Calculations on zirconium scandium gallium telluride (Zr₅ScGaTe₂) [Amm2] with r²SCAN yield a volume of 22 A^3/atom.
With GGA-PBE, we obtain for NiAs-type CrSb(101̄0) (10.4-Å-thick slab) a theoretical band gap of 0.0 eV. As measured, bulk CrSb (P63/mmc) has a band gap of 0 eV (metallic, no gap).
With GGA-PBEsol, we obtain for TiNbO4 [Cmmm] a unit-cell parameter a of 6.623 Å, a lattice constant b of 6.760 Å, a cell parameter along the c axis of 2.954 Å, a ρ_calc of 5.143 g cm⁻³, an average nearest-neighbor distance ⟨dNN⟩ of 1.981 Å and a separation of the closest pair of atoms of 1.969 Å.
Calculations on intermetallic NiAuSn₈(010) [C222] (11.4-Å-thick slab) with r²SCAN (remark: doubtful) yield a near-Fermi-level density of states (DOS, window half-width ≈ 0.2 eV) of 0.427 states/eV per atom.
With PET-OMat-S (machine-learned potential), we obtain for Nb₂W₃C₂N₃ [P3m1] a B0 of 337 GPa.
Calculations on h-BN-type MgO(101̄0) (15.2-Å-thick slab) with rSCAN (remark: doubtful: it includes the strain energy of another functional's geometry) yield a surface energy γ of 1.2 J m-2. Measurements on MgO (Fm-3m) find a mean surface energy of 1 J/m² (298 K, in vacuum).
Calculations on scandium aluminum nitride (Sc₂AlN₃) [Immm] with GGA-PBEsol yield an arithmetic mean of the Voigt and Reuss shear moduli of 159.7 GPa, a Hill Young's modulus EH of 386.3 GPa, a νH of 0.210, a longitudinal wave speed cL in a polycrystal of 10.08 km s⁻¹, a transverse sound velocity vt of the polycrystalline aggregate of 6.111 km s⁻¹ and a Debye temperature ΘD from the average sound velocity of 924.5 K.
With GGA-PBE, we obtain for intermetallic AlCu [R3̄m] a near-Fermi-level density of states (DOS, window half-width ≈ 0.4 eV) of 0.344 states/eV per atom.
Calculations on nitrogen at the oxygen position (site 1 of 8) in hafnium zirconium titanium oxide (HfZrTi₂O₈) [Pm] (dopant: N, 12.5%) with PBEsol+U yield a net μ_spin per cell of 1 μ_B and a largest local magnetic moment (spin contribution) of 0.765 μ_B.
Calculations on intermetallic PdPtSn₈ [C222] with GGA-PBE (remark: doubtful) yield a near-Fermi-level density of states (DOS, window half-width ≈ 0.4 eV) of 0.432 states/eV per atom.
With LDA, we obtain for a two-dimensional crystal of orthorhombic GeSe (3 layers thick) an IP of 4.8 eV. As measured, GeSe (orthorhombic layered, Pnma) has an ionisation energy of 5.48 eV (XPS).
With PET-OMat-S (machine-learned potential), we obtain for fcc Ag a volume of 18 A^3/atom. In the lab, Ag (Fm-3m) shows a volume of 17.05 Å³/atom (293 K, diffraction).
Calculations on a two-dimensional crystal of CdI2-type GeI₂ [P3̄m1] (4 layers thick) with LDA yield an EA of 4.2 eV.
Calculations on intermetallic V₂MnCo(110) [P4/mmm] (4.0-Å-thick slab) with vdW-DF-cx yield a theoretical band gap of 0.0 eV.
With WC, we obtain for Pt3IrSi4 [Cm] a near-Fermi-level density of states (DOS, window half-width ≈ 0.4 eV) of 0.230 states/eV per atom.
With PET-OMat-S (machine-learned potential), we obtain for the (11-20) surface of CuPt-ordered Ga2AsSb [R3m] (6.4 Å film) a surface energy γ of 0.5 J m-2.
Calculations on a neutral vacant zirconium site in zirconium titanium nitride (Zr₂Ti₃N₅) [C2/m] (30-atom simulation cell) with r²SCAN yield an average outward movement of the atoms coordinating the defect site of 0.050 Å and a largest displacement of a host atom of 0.168 Å.
Calculations on ScAlB2N4 [Pm] with LDA (remark: doubtful: the cell and its end members may not have kept one structure) yield a formation energy referenced to the Pmn21 phases of AlBN₂ and ScBN₂ of 152.6 meV per atom.
Calculations on the (001) surface of rock-salt PbSe [Fm-3m] (15.6 Å film) with GGA-PBE yield an IP of 4.5 eV.
Calculations on the (001) facet of silver phosphide (AgP₂) [P2₁/c] (14.5-Å-thick slab) with GGA-PBE yield a surface energy γ of 0.9 J m-2.
Calculations on HfTiSnSiO₈ [I4̄m2] with GGA-PBEsol yield a volume of 11 A^3/atom.
With PW91, we obtain for the (010) surface of Pb5S3Se2 [Immm] (6.1 Å film) (remark: doubtful: it includes the strain energy of another functional's geometry) a surface energy γ of 0.2 J m-2.
With GGA-PBEsol, we obtain for the (010) facet of indium aluminum arsenide (InAl₃As₄) [Cm] (6.1-Å-thick slab) a surface energy γ of 0.7 J m-2.
With HSE, we obtain for B4 ZnO(101̄0) (11.4-Å-thick slab) an EA of 4.5 eV. Experimentally, it has an electron affinity of 4.6 eV ((10-10) face).